{"compound": "Sc3Zn2In", "space_group": "P4/mmm", "method": "r2SCAN", "phonon-limited resistivity at 300 K [μΩ cm]": 27.0}
{"compound": "zinc-blende ZnS", "space_group": "F-43m", "system": "under uniaxial strain of -3% in the [001] direction, other dimensions fixed", "method": "PBEsol+D3(BJ)", "energy relative to the unstrained cell [meV/atom]": 6.177, "uniaxial stress, positive in tension [GPa]": -3.459}
{"compound": "Cs4OCl2", "space_group": "I4/mmm", "method": "LDA", "remark": "doubtful", "hole mass (harmonic mean over directions) [m_e]": 0.824}
{"compound": "InGaAlAs3", "space_group": "P3m1", "method": "HSE06", "calculated smallest direct gap [eV]": 1.023}
{"compound": "BaHBrCl", "space_group": "Pm", "system": "pressure: 1 GPa", "method": "HSE06", "calculated smallest direct gap [eV]": 6.364}
{"compound": "ZnPbSn2P3Sb", "space_group": "P1", "system": "-1% biaxial strain in the (100) plane", "method": "r2SCAN", "lattice constant a [Å]": 6.090, "lattice constant b [Å]": 6.127, "lattice constant c [Å]": 6.818, "density [g/cm³]": 5.517, "mean distance to the nearest neighbour [Å]": 2.532, "shortest distance from Pb to its first shell of neighbours [Å]": 2.833}
{"compound": "BeCdSi2P4", "space_group": "I-4", "method": "r2SCAN", "volume [Å³ per atom]": 18.9}
{"compound": "NbZn2", "space_group": "I4/mmm", "method": "PBEsol", "density of states within about 0.2 eV of the Fermi level [states/eV per atom]": 0.297, "mean Fermi velocity [10⁵ m/s]": 6.763, "shear modulus (Hill average) [GPa]": 66.23, "Young's modulus (Hill average) [GPa]": 171.7, "Poisson's ratio (Hill average)": 0.296, "longitudinal speed of sound in a polycrystal [km/s]": 5.234}
{"compound": "Ca3Al2Se6", "space_group": "R3", "method": "PET-OMAD-S (machine-learned potential)", "bulk modulus [GPa]": 21}
{"compound": "In3Al2GaSb6", "space_group": "P31m", "system": "under biaxial strain of +0.75% in the (0001) plane", "method": "HSE06", "calculated band gap [eV]": 0.71}
{"compound": "MgScIrGe", "space_group": "F-43m", "method": "PBEsol", "hole mass (harmonic mean over directions) [m_e]": 0.420, "shear modulus (Hill average) [GPa]": 31.48, "Young's modulus (Hill average) [GPa]": 87.62, "elastic constant C11 [GPa]": 139.9, "elastic constant C12 [GPa]": 132.4}
{"compound": "Au2CaSiTe4", "space_group": "I-42m", "method": "PET-OMat-S (machine-learned potential)", "formation energy [eV per atom]": -0.38}
{"compound": "La2S2Se", "space_group": "Immm", "method": "PBEsol", "formation energy [eV per atom]": -2.08}
{"compound": "NaLi2F3", "space_group": "I4/mmm", "method": "r2SCAN-L", "volume [Å³ per atom]": 10.3}
{"compound": "NaLiSc2Te4", "space_group": "I-4", "system": "lattice parameters set to NaLiGa2Te4 values", "method": "LDA", "calculated band gap [eV]": 1.76}
{"compound": "beryllium telluride", "space_group": "F-43m", "method": "HSE06", "calculated band gap [eV]": 2.67, "lab value": "band gap = 2.7 eV (zincblende)"}